DFT results

Task: estimate the SG4 result for hexagonal zinc(II) sulfide (+2.25% shear strain between [0001] and [1-100]) (remark: without LO-TO splitting).
Answer: highest optical phonon frequency at Γ 336 cm⁻¹
Measurements on unstrained ZnS (F-43m) find a highest zone-centre phonon of 277.5 cm⁻¹ (16 K, Raman scattering).

Task: estimate the PET-MAD-S 1.6 (machine-learned potential) result for Cd₆SSeTe₄ [P3m1] (remark: without LO-TO splitting).
Answer: highest optical phonon frequency at Γ 267 cm⁻¹

Task: estimate the SevenNet-0 (machine-learned potential) result for AlB2-type yttrium disilicide (+3.6% uniaxial strain along [1-100], other dimensions held) (remark: without LO-TO splitting).
Answer: highest optical phonon frequency at Γ 273 cm⁻¹

Q: What does GGA-PBEsol give for FrPtF₆ [R3̄m] (+1% biaxial strain in the (0001) plane) (remark: without LO-TO splitting)?
A: The highest optical phonon frequency at Γ is 624 cm⁻¹.

Q: What does vdW-DF3-opt1 give for XeF2 [I4/mmm] (at 6 GPa) (remark: without LO-TO splitting)?
A: The highest optical phonon frequency at Γ is 491 cm⁻¹.

Task: estimate the PET-OMAD-S (machine-learned potential) result for In₄As₃Sb [R3m] (-0.5% biaxial strain in the (0001) plane) (remark: without LO-TO splitting).
Answer: highest optical phonon frequency at Γ 213 cm⁻¹

Q: What does HSE give for CaSnC4N4S4 [C2] (on the lattice of CaPbC4N4S4) (remark: without LO-TO splitting)?
A: The highest optical phonon frequency at Γ is 2196 cm⁻¹.

Task: estimate the rVV10 result for MnSeTe [P3m1] (remark: without LO-TO splitting).
Answer: highest optical phonon frequency at Γ 240 cm⁻¹

Q: What does r²SCAN give for InAl3Sb4 [Pmm2] (-0.8% uniaxial strain along [100]) (remark: without LO-TO splitting)?
A: The highest optical phonon frequency at Γ is 332 cm⁻¹.

Q: What does r²SCAN give for Hf₃Co₂Cu [P4/mmm] (remark: without LO-TO splitting)?
A: The highest optical phonon frequency at Γ is 192 cm⁻¹.

Task: estimate the HISS result for SrMg₂H₆ [P3̄1m] (-1.5% biaxial strain in the (11-20) plane) (remark: without LO-TO splitting).
Answer: highest optical phonon frequency at Γ 1395 cm⁻¹

Task: estimate the rVV10 result for TiAs₂O₆H₂ [P3̄] (on the lattice of TiAs2O6F2) (remark: without LO-TO splitting).
Answer: highest optical phonon frequency at Γ 2124 cm⁻¹

Q: What does AM05 give for ZnHg3Te4 [Amm2] (remark: without LO-TO splitting)?
A: The highest optical phonon frequency at Γ is 166 cm⁻¹.

Task: estimate the GGA-PBEsol result for Nb₃C₂ [P4/mbm] (remark: without LO-TO splitting).
Answer: highest optical phonon frequency at Γ 548 cm⁻¹

Q: What does GGA-PBEsol give for In₄Sb₃Bi [P4̄3m] (remark: without LO-TO splitting)?
A: The highest optical phonon frequency at Γ is 168 cm⁻¹.

Task: estimate the GGA-PBEsol result for LuSi2NbO8 [I-4m2] (remark: without LO-TO splitting).
Answer: highest optical phonon frequency at Γ 1046 cm⁻¹

Q: What does GGA-PBEsol give for RbAgH₂Br₄ [I222] (remark: without LO-TO splitting)?
A: The highest optical phonon frequency at Γ is 962 cm⁻¹.

Task: estimate the MACE-MPA-0+D3(BJ) (machine-learned potential) result for monoclinic arsenic(III) selenide [P2₁/c] (-1% uniaxial strain along [001]) (remark: doubtful: it relaxed to a cell whose proportions differ from the given one's by over 8%; without LO-TO splitting).
Answer: highest optical phonon frequency at Γ 254 cm⁻¹

Q: What does GGA-PBEsol give for ZrIr₂Zn [P4/mmm] (+0.75% biaxial strain in the (110) plane) (remark: without LO-TO splitting)?
A: The highest optical phonon frequency at Γ is 224 cm⁻¹.

Task: estimate the GGA-PBEsol result for SnHfSiGeO₇ [P1] (-3.6% uniaxial strain along [001], other dimensions held) (remark: without LO-TO splitting).
Answer: highest optical phonon frequency at Γ 935 cm⁻¹

Q: What does HSE give for Sc₅Co₄Ni [P4/mmm] (remark: without LO-TO splitting)?
A: The highest optical phonon frequency at Γ is 278 cm⁻¹.

Task: estimate the HSE result for Mo₂AlC MAX phase (remark: without LO-TO splitting).
Answer: highest optical phonon frequency at Γ 684 cm⁻¹

Task: estimate the r²SCAN result for Sr2RuN2 [I4/mmm] (remark: without LO-TO splitting).
Answer: highest optical phonon frequency at Γ 838 cm⁻¹

Q: What does r²SCAN give for SnZn₄Se₅ [I4̄m2] (remark: without LO-TO splitting)?
A: The highest optical phonon frequency at Γ is 231 cm⁻¹.